Q: What does r²SCAN give for Sc(NH₃)Cl₃ (space group No. 2)?
A: The cell volume per atom is 17.5 A^3/atom.
Experiment gives it a volume of 17.13 Å³/atom (diffraction).

Q: What does r²SCAN give for CoPdGe2 (space group Pmc21)?
A: The cell volume per atom is 14.5 A^3/atom.

Q: What does r²SCAN give for Sc₂HfN₂ (space group No. 166)?
A: The cell volume per atom is 14.2 A^3/atom.

Task: estimate the r²SCAN result for Sr2Ti3Ta4O18 (space group P21/c).
Answer: cell volume per atom 12.2 A^3/atom

Q: What does r2SCAN+rVV10 give for BaSn₂S₃ (space group No. 11)?
A: The cell volume per atom is 26.9 A^3/atom.
In the lab, BaSn2S3 (P21/m) shows a volume of 26.70 Å³/atom (diffraction).

Task: estimate the r²SCAN result for TiIrZn (space group No. 164).
Answer: cell volume per atom 14.5 A^3/atom

Q: What does r²SCAN give for ordered Mg₀.₅Zn₀.₅Ag (space group No. 225)?
A: The cell volume per atom is 16.5 A^3/atom.
Measurements on Mg0.5Zn0.5Ag (Fm-3m) find a volume of 16.78 Å³/atom (diffraction).

Q: What does r²SCAN give for LiSc(SeO₄)₂ (space group No. 82)?
A: The cell volume per atom is 10.6 A^3/atom.

Task: estimate the r2SCAN+U result for La₈Cu₇VO₂₄ (space group No. 221).
Answer: cell volume per atom 11.5 A^3/atom

Q: What does r²SCAN give for Ru₂Ir₃ (space group No. 15)?
A: The cell volume per atom is 13.9 A^3/atom.

Task: estimate the PBEsol result for YW15Rh48 (space group Fmm2).
Answer: cell volume per atom 14.0 A^3/atom

Q: What does r²SCAN give for HfTiC (space group No. 12)?
A: The cell volume per atom is 15.0 A^3/atom.